Calculated properties

Compound, Space group, System, experiment, Functional, Remark, Result
Al₄Pd₅Y, P4/mmm, in the unit cell of ScPd₅Al₄, -, r2SCAN, doubtful, DOS within ~0.2 eV of EF 0.352 states/eV per atom
eta-Sn₄Au, Ccce, Aea2 (Aba2) before optimization, -, LDA, -, DOS within ~0.2 eV of EF 0.450 states/eV per atom
In₂Pt₂Mg₃, R3̄m, -, -, LDA, doubtful: it includes the strain energy of another functional's geometry, ΔEf -0.6 eV atom⁻¹
Ac2O3, P-3m1, "-3% biaxial strain in the (0001) plane, other dimensions held", -, OFR2, -, harmonic average of the effective mass of holes over crystal directions 1.100 m0; energy relative to the unstrained structure 34.81 meV atom⁻¹; mean in-plane normal stress in the tension-positive convention -10.94 GPa
Cd5Zn2Se7, R3m, -, -, PBEsol, -, electron effective mass 0.06 m0
Co₃Ir₃W₂, P6̄m2, -, -, PET-OMat-S (machine-learned potential), -, "stiffness matrix element C44 139.2 GPa; polycrystalline Poisson's ratio ν (Hill average) 0.269; polycrystalline longitudinal elastic wave velocity vl 5.432 km s⁻¹; speed of sound (shear waves, polycrystal) 3.052 km s⁻¹; elastic Debye temperature θD 425.8 K"
Cu₂CaO₃, Pmmn, (001) plane strained biaxially by -0.5%, -, r2SCAN, -, distance from oxygen to the furthest atom in its first coordination sphere 2.029 Å; perpendicular strain ε⊥ along the (001) normal 0.612 %
kotulskite (palladium monotelluride), -, -, -, r2SCAN+SOC, -, DOS within ~0.2 eV of EF 0.492 states/eV per atom; mean carrier speed at the Fermi energy 5.519 10⁵ m/s
AlAuMg₂Te₄, I4̄2m, in the unit cell of Mg₂AgAlTe₄, -, PBEsol, -, avg. NN distance rNN 2.687 Å; Au-site bond length averaged over the 4 nearest neighbours 2.748 Å
IrRu₇W₂, P3m1, -, -, LDA, doubtful: it includes the strain energy of another functional's geometry, ΔEf 0.0 eV atom⁻¹
Pt₂Co₉Fe, P3m1, -, -, PET-OMat-S (machine-learned potential), -, lowest optical-branch frequency at the BZ center (negative for an imaginary mode) 30.23 1/cm
Cd₄GeTe₅, R3̄m, -, -, HSE06, -, calculated E_gap 0.0 eV
Cd₂AuAg₃O₈, P1̄, (010) plane strained biaxially by -1.2%, -, HSE06, -, calculated E_gap 2.1 eV
platinum(II) sulfide, P4₂/m, (100) plane strained biaxially by -1%, unstrained PtS (P42/mmc): band gap 0.64 eV (thermal gap), CAM-B3LYP, -, "calculated direct gap Eg,dir 4.242 eV"
C₄H₁₄Br₂CoN₂O₆, P2₁/c, -, -, HSE06, -, ΔEf -0.8 eV atom⁻¹
ordered In₀.₈Ga₀.₂As, I4̄, in the unit cell of In₄GaP₅, "In0.8Ga0.2As (alloy, zinc blende, F-43m): band gap 0.56 eV (film, 77 K, photoluminescence)", HISS, -, "calculated direct gap Eg,dir 1.668 eV"
Cu₃CrLa₂P₄, P4̄m2, -, -, WC, -, DOS within ~0.2 eV of EF 0.466 states/eV per atom; near-EF spin polarization -6.43 %; maximum local spin moment 2.886 μB
FeLiSe₂, I4₁/amd, -, -, SevenNet-0 (machine-learned potential), -, V/N 18 Å^3/atom
Pt5Al6, Immm, -, -, r2SCAN+rVV10, -, ΔEf -1.0 eV atom⁻¹
Au₇Al, P2/m, -, -, SevenNet-0 (machine-learned potential), -, bulk modulus K 131 GPa
AlAgPdHf, F4̄3m, -, -, HSE06, -, bulk modulus K 146 GPa
Ga₅NiTaTi, P4/mmm, -, -, SevenNet-0 (machine-learned potential), -, stiffness matrix element C11 147.7 GPa; stiffness matrix element C12 160.1 GPa; stiffness matrix element C13 87.74 GPa; stiffness matrix element C33 150.6 GPa; stiffness matrix element C44 -6.16 GPa
barium zirconate, I4/mcm, -, -, evGW@r2SCAN, -, threshold energy for strong absorption (10 per micrometer) 6.035 eV; reflectance R at λ = 589 nm 12.32 %; refractive index at a wavelength of 589 nm 2.082; imaginary refractive index (589 nm) 0.000; refractive index at a wavelength of 193 nm 2.748; imaginary refractive index (193 nm) 0.291
calcium indate, I4/mmm, -, -, r2SCAN+D3(BJ), -, harmonic average of the effective mass of holes over crystal directions 1.591 m0